Simulation summary

formula, space group, system, method, remark, result, measured
rhombohedral AsGaCl6, "R-3, #148", -, optB88-vdW, -, mean electron mass 0.93 electron masses, -
tetragonal Mg3Sc4Al, "P4/mmm, #123", -, SevenNet-0 (machine-learned potential), -, bulk modulus 56 GPa, -
monoclinic C10H4N4S4, "P21/c, #14", -, DFT-LDA, doubtful: it includes the strain energy of another functional's geometry, energy of formation 0.06 eV per atom, -
tetragonal LaTa2Ge2, "I4/mmm, #139", -, PET-OMAD-S (machine-learned potential), -, lowest optical phonon at the zone centre (negative if imaginary) 110.0 cm⁻¹, -
V8Re, I4/mmm, -, r2SCAN meta-GGA, -, density of states within about 0.2 eV of the Fermi level 1.311 states/eV per atom; shear modulus (Hill average) 58.50 GPa; Young's modulus (Hill average) 160.8 GPa; elastic constant C11 332.4 GPa; elastic constant C12 160.1 GPa; elastic constant C13 146.3 GPa, -
ICl3, P-1, -, DFT-LDA, -, mean electron mass 0.70 electron masses, -
TlPbBr3, I4/mcm, -, N12-SX, -, calculated smallest direct gap 2.704 eV, -
monoclinic Mg3SnSi2O8, "C2/m, #12", -, r2SCAN meta-GGA, -, calculated smallest direct gap 2.820 eV, -
PdGe, P63/mmc, -, PET-OMAD-S (machine-learned potential), -, shear modulus (Hill average) 31.18 GPa; Young's modulus (Hill average) 86.82 GPa; energy relative to the Pnma structure 108.9 meV/atom; Poisson's ratio (Hill average) 0.392, -
trigonal CrV2WN4, "P3m1, #156", "P3m1 ordered phase, 14% dissimilar pairs", SevenNet-0 (machine-learned potential), -, energy of formation -0.71 eV per atom, -
cubic HgSnBi2, "Fm-3m, #225", using the CdSnBi2 cell parameters, r2SCAN meta-GGA, -, mean distance to the nearest neighbour 3.341 Å; mean distance from the Hg site to its 8 nearest neighbours 3.341 Å, -
antiperovskite Sr3SnO, -, biaxially strained by -3% in the (001) plane, DFT (PBEsol), -, volume 25.4 Å³ per atom, -
rhombohedral Ba4Zn2Al, "R-3m, #166", -, DFT (PBEsol), -, elastic constant C33 34.11 GPa; elastic constant C44 11.76 GPa; Poisson's ratio (Hill average) 0.234; longitudinal speed of sound in a polycrystal 2.658 km/s; transverse speed of sound in a polycrystal 1.566 km/s; elastic Debye temperature 155.5 K, -
tetragonal InGa2AlP4, "P-42m, #111", -, SOGGA11, -, energy of formation -0.41 eV per atom, -
trigonal Ti3TaTl2C2, "P3m1, #156", 6 GPa, optB86b-vdW, -, calculated band gap 0.00 eV, -
orthorhombic MgTeMoO6, "P21212, #18", biaxially strained by +1% in the (001) plane, rev-vdW-DF2, -, volume 13.4 Å³ per atom, "unstrained MgTeMoO6 (P21212): volume 13.12 Å³/atom (296 K, diffraction)"
hexagonal K2Ag, "P6/mmm, #191", -, BLYP, -, density of states within about 0.2 eV of the Fermi level 0.390 states/eV per atom; mean Fermi velocity 6.739 10⁵ m/s, -
orthorhombic NbMoRu2Co4, "Cmmm, #65", -, SevenNet-0 (machine-learned potential), -, volume 12.9 Å³ per atom, -
trigonal HfZr3Si2C6, "P3m1, #156", -, r2SCAN meta-GGA, doubtful, mean electron mass 0.63 electron masses, -
tetragonal Fe2CuAlC, "P4/mmm, #123", -, HSE06 hybrid DFT, -, calculated band gap 0.00 eV, -
NiCo2HfO6, R3, "+2.4% biaxial strain in the (0001) plane, other dimensions held", r2SCAN meta-GGA, -, net moment 0.20 μB per atom, -
orthorhombic Zr2NbMoS8, "Imm2, #44", -, HSE06+D3(BJ), -, density of states within about 0.4 eV of the Fermi level 0.168 states/eV per atom, -
hexagonal OsO2F4, "P61, #169", biaxially strained by +1.5% in the (0001) plane, HSE06+D3(BJ), -, calculated smallest direct gap 3.867 eV, -
rhombohedral MgFe2TaO6, "R3, #146", -, CHGNet 0.3.0 (machine-learned potential), not the ground state, bulk modulus 123 GPa, -